DFT results

Formula & Space group & Theory & Formation energy [eV per atom] & lab value \\
\hline
karrooite (magnesium dititanate) & - & HSE06 & -3.1 & formation enthalpy = -2509 kJ/mol (298 K, NIST-JANAF thermochemical tables) \\
Na2Cd2TeO6 & C2/m & rev-vdW-DF2 & -1.4 & - \\
tetragonal Cu$_{12}$Al$_{3}$Si (copper aluminum silicide) & P4/mmm & r2SCAN & -0.2 & - \\
monoclinic AgTe (silver telluride) & C2/m & optB86b-vdW & 0.1 & - \\
tetragonal zinc cyanamide & I-42d & r2SCAN & -0.1 & - \\
monoclinic Tb$_{2}$PtCu intermetallic & P2$_{1}$/m & r2SCAN & -0.9 & - \\
AgO$_{4}$Se & C2/c & r2SCAN & -0.5 & - \\
tetragonal MnCo$_{3}$Ga$_{4}$ intermetallic & P4/mmm & r2SCAN & -0.2 & - \\
trigonal CoPdSb$_{2}$ (cobalt palladium antimonide) & P-3m1 & r²SCAN+rVV10 & -0.2 & - \\
orthorhombic Ba$_{3}$ZnO$_{4}$ (barium zinc oxide) & Cmc2$_{1}$ & r2SCAN & -2.4 & - \\
rhombohedral ZnIrF$_{6}$ (zinc iridium fluoride) & R-3 & r2SCAN & -2.0 & - \\
orthorhombic BaCaGa$_{4}$O$_{8}$ (barium calcium gallium oxide) & Imm2 & HSEsol & -2.4 & - \\
triclinic Cu$_{6}$Zn$_{2}$Ge (copper zinc germanide) & P-1 & PBEsol & 0.0 & - \\
MoSeS & R3m & r²SCAN+D4 & -0.9 & - \\
monoclinic lithium indium diphosphate & P2$_{1}$ & HSE06 & -2.3 & - \\
triclinic Ba$_{3}$Al$_{3}$N$_{5}$ (barium aluminum nitride) & P-1 & r2SCAN & -1.2 & - \\